tetragonal OsGaIn (I4mm, No. 107) was studied in RPA@r2SCAN, where its energy of formation equals 0.08 eV per atom.
Within BEEF-vdW, tetragonal TlGa₂AlAs₄ (I4̄2m, No. 121) is found to have a shear modulus (Hill average) of 32.33 GPa, a Young's modulus (Hill average) of 80.47 GPa, an elastic constant C11 of 81.43 GPa, an elastic constant C12 of 37.05 GPa, an elastic constant C13 of 37.96 GPa and an elastic constant C33 of 84.10 GPa.
tetragonal MoRh₂Al (P4/mmm, No. 123) was studied in DFT (PBEsol) (remark: without LO-TO splitting), where its top optical phonon equals 348 cm⁻¹.
trigonal Mg₂Cd₂SSe₃ (P3m1, No. 156) (-1% biaxial strain in the (11-20) plane) was studied in WC, where its volume equals 26.0 Å³ per atom.
Within PET-MAD-S 1.6 (machine-learned potential), tetragonal GeSe₂ (P4₁2₁2, No. 92) is found to have a volume of 27.6 Å³ per atom.
monoclinic La₃YB₄S₁₂ (Pm, No. 6) was studied in DFT (PBEsol), where its hole mass (harmonic mean over directions) equals 1.133 m_e.
Within PBEsol+SOC, Lu4Ir2AgAuC2 (I4/mmm) is found to have a density of states within about 0.2 eV of the Fermi level of 0.278 states/eV per atom.
Within r2SCAN meta-GGA, MnP-type WP (Pnma) (+1% uniaxial strain along [100]) is found to have a volume of 14.6 Å³ per atom. In the lab, unstrained WP (Pnma) shows a volume of 14.39 Å³/atom (diffraction).